{"formula": "LaGa3Al", "sg": "I4mm", "xc": "r²SCAN", "lowest Γ-point phonon frequency excluding acoustic modes (imaginary reported as negative) [cm⁻¹]": 68.22}
{"formula": "PdS4Si", "sg": "No. 12", "xc": "HSE06+D3(BJ)", "theoretical energy band gap [eV]": 1.22}
{"formula": "F6LuW", "sg": "No. 225", "xc": "vdW-DF-cx", "mean density of states in a window of roughly ±0.2 eV centred on EF [states/eV per atom]": 1.657}
{"formula": "CuLaSb2", "sg": "No. 129", "xc": "HSE06", "theoretical energy band gap [eV]": 0.00, "experimental value": "band gap = 0 eV (a metal, no gap)"}
{"formula": "half-Heusler RhSbZr", "case": "lattice parameters set to NbRhSb values", "xc": "PBEsol", "theoretical smallest direct gap [eV]": 2.276}
{"formula": "Zr3N", "sg": "R-3c", "xc": "HSE06", "remark": "doubtful: it includes the strain energy of another functional's geometry", "heat of formation [eV per atom]": -1.00}
{"formula": "BaSe3 (barium triselenide)", "sg": "No. 113", "case": "P = 1 GPa", "xc": "PET-MAD-S 1.6 (machine-learned potential)", "cell volume per atom [Å³ per atom]": 28.0, "experimental value": "BaSe3 (P-421m) at ambient pressure: volume = 28.15 Å³/atom (diffraction)"}
{"formula": "Ag3VTe4", "sg": "P-43m", "xc": "PBEsol", "bulk modulus B [GPa]": 22}
{"formula": "BeLi2SiTe4", "sg": "No. 82", "case": "P = 6 GPa", "xc": "r²SCAN", "low-frequency dielectric constant": 8.0}
{"formula": "β-molybdenum digermanide", "sg": "No. 139", "case": "under +1.5% shear between [001] and [100]", "xc": "HSE12", "theoretical energy band gap [eV]": 0.00, "experimental value": "unstrained MoGe2 (phase not stated): band gap = 0 eV (metallic, no gap)"}
{"formula": "BCuTi", "sg": "No. 63", "xc": "MACE-MPA-0 (machine-learned potential)", "bulk modulus B [GPa]": 168}
{"formula": "ZnPd2Cu", "sg": "Fm-3m", "case": "-0.8% biaxial strain in the (110) plane", "xc": "r²SCAN", "cell volume per atom [Å³ per atom]": 13.4}